C6H4O2NCl (P-1): calculated and measured properties

Volume
- calculated, r2SCAN+D3(BJ): 10.79 Å³/atom
- calculated, rVV10: 10.79 Å³/atom
- calculated, HSE06+D3: 11.2 Å³/atom
- calculated, r2SCAN+rVV10: 10.6 Å³/atom
- calculated, PET-OMat-S+D3(BJ) (machine-learned potential): 11.03 Å³/atom
- expt.: 11.04 Å³/atom (90 K, diffraction)
- expt.: 11.01 Å³/atom (90 K, diffraction)